Computed values

compound; symmetry; system; method; remark; result; lab value
scheelite-type CaMoO4; I41/a; (001) face, film thickness 5.8 Å; GGA-PBEsol; doubtful: it includes the strain energy of another functional's geometry; surface energy γ 0.45 J/m2; -
TiTaSi4; F222; (110) surface, 8.3 Å film; r²SCAN; -; surface energy γ 2.55 J/m2; -
Co2NiSi6; I4/mmm; (100) face, film thickness 5.7 Å; GGA-PBE; -; surface energy γ 1.63 J/m2; -
InGa2NAs2; P3m1; -; GGA-PBEsol; -; "a-axis lattice constant 3.843 Å; c-axis lattice parameter 9.440 Å"; -
La2Co3; Cmce; -; MACE-MPA-0 (machine-learned potential); -; volume per atom 19.2 Å3/atom; volume = 19.59 Å³/atom (diffraction)
WS2; P63/mmc; sheet, 2 layers; optB88-vdW; -; valence band maximum below the vacuum level 5.52 eV; WS2 (R3m): ionisation energy = 5.74 eV (film, 1 layer)
RuCoAl2; P4/mmm; neutral ruthenium-on-cobalt antisite, 32-atom cell, chemical potentials of the pure elements; GGA-PBEsol; -; ΔE_f -0.03 eV; -
ZnAl3C3; R3m; neutral interstitial nitrogen atom, 28-atom cell, chemical potentials of the pure elements; GGA-PBEsol; -; ΔE_f -0.59 eV; -
GaNbSi2; P21; (001) face, film thickness 15.0 Å; MACE-MPA-0 (machine-learned potential); -; surface energy γ 0.88 J/m2; -
Ta2WMoN4; P-6m2; neutral tungsten-site vacancy, cell size N_atoms = 32; GGA-PBE; -; "avg. 1NN radial relaxation around the defect (+ outward, − inward) 0.060 Å; displacement d_max of the most displaced host atom 0.195 Å"; -
GaNbO4; Cmmm; (010) face, film thickness 6.7 Å; GGA-PBE; -; calculated bandgap 2.89 eV; -
CsRbCd2Br6; Fm-3m; -; GGA-PBEsol; -; "frequency of the highest optical mode at Γ in the computed cell 182.2 1/cm; VRH shear modulus G 13.18 GPa; Young's modulus (Voigt–Reuss–Hill average) 34.46 GPa; ν_VRH 0.307; longitudinal sound speed in the polycrystalline material 3.176 km/s; aggregate shear-wave velocity V_S 1.675 km/s"; -